First-principles data

With HSE06@PBE, we obtain for the (110) surface of Ga2Al2PN3 (Fmm2) (7.2 Å film) a calculated minimum vertical band gap of 1.529 eV. With HSE06@PBE, we obtain for CdZnTe<sub>2</sub> (P3m1, no. 156) a calculated minimum vertical band gap of 1.388 eV. Calculations on SrAlGeH (P3m1, no. 156) with PBE yield a calculated minimum vertical band gap of 1.321 eV. With LDA, we obtain for a sheet of Ga4Te2SeS (Cm) (3 layers) a calculated minimum vertical band gap of 0.885 eV. With revPBE+D3(BJ), we obtain for the (010) facet of InGa<sub>3</sub>P<sub>2</sub>As<sub>2</sub> (Cm, no. 8) (8.0 Å film) a calculated minimum vertical band gap of 1.569 eV. As measured, CaF2 (Fm-3m) has a smallest direct gap of 12.1 eV (far-UV reflectance). With PBEsol, we obtain for CaF2 (Fm-3m) a calculated minimum vertical band gap of 7.474 eV. Measurements on SiO2 (P42/mnm) find an optical gap of 8.75 eV (single crystal, 290 K, optical absorption threshold). Calculations on stishovite (silicon(IV) oxide) with HSE06@PBE yield a calculated minimum vertical band gap of 7.537 eV. With HSE06@PBE, we obtain for bismuth oxyselenide (Bi<sub>2</sub>O<sub>2</sub>Se) (I4/mmm, no. 139) a calculated minimum vertical band gap of 2.055 eV. With RPBE, we obtain for the (11-20) facet of Ga<sub>2</sub>NAs (P3m1, no. 156) (3.6 Å film) a calculated minimum vertical band gap of 2.077 eV. As measured, GeO2 (P3121) has a band gap of 6.6 eV (hexagonal, quartz type). With HSE06@PBE, we obtain for quartz-type germanium(IV) oxide a calculated minimum vertical band gap of 5.571 eV. With HSE06@PBE, we obtain for the (010) facet of NaLiAl<sub>2</sub>O<sub>4</sub> (C2/m, no. 12) (4.3 Å film) a calculated minimum vertical band gap of 4.059 eV. Measurements on CdI2 (P63mc) find a smallest direct gap of 3.8 eV (at an unstated temperature, by optical reflectivity, on a single crystal). With r2SCAN+rVV10, we obtain for CdI2 (R3m) a calculated minimum vertical band gap of 2.778 eV. Calculations on the (001) facet of Al<sub>4</sub>GeO<sub>8</sub> (C2/m, no. 12) (7.6 Å film) with r2SCAN yield a calculated minimum vertical band gap of 2.546 eV. With vdW-DF-cx, we obtain for Li<sub>2</sub>BiNbO<sub>6</sub> (R-3, no. 148) a calculated minimum vertical band gap of 1.794 eV. Calculations on the (010) surface of AlGaAs2 (Cm) (4.0 Å film) with HSE06@PBE yield a calculated minimum vertical band gap of 2.627 eV. With PBE0@PBE, we obtain for Sb<sub>2</sub>STe<sub>2</sub> (R3m, no. 160) a calculated minimum vertical band gap of 1.084 eV.